Simulation summary

SnSSe [C2, no. 5], I212121-ordered by r2SCAN -> volume 30.7 Å³ per atom
Sn₂GeSiO₈ [Pm, no. 6], (001)-plane biaxial strain: +1.5% by PBE -> volume 10.8 Å³ per atom
NbBiBa₂O₆ [P4/mmm, no. 123] by r2SCAN+D3(BJ)-ATM -> volume 15.7 Å³ per atom
BiCo₃InS₂ [R-3m, no. 166], (0001)-plane biaxial strain: +3% by MACE-MPA-0 (machine-learned potential) -> volume 17.3 Å³ per atom
GeSiCSn [R3m, no. 160] by rVV10 -> volume 18.4 Å³ per atom
NbTiCSi [R3m, no. 160] by PBE -> volume 13.7 Å³ per atom
SnZrPb₂O₆ [R3m, no. 160], at 2.5 GPa by LDA -> volume 13.6 Å³ per atom
1T-tantalum diselenide, (0001)-plane biaxial strain: -1% by LDA -> volume 20.1 Å³ per atom [observed: unstrained TaSe2 (P63/mmc): volume 21.58 Å³/atom (diffraction)]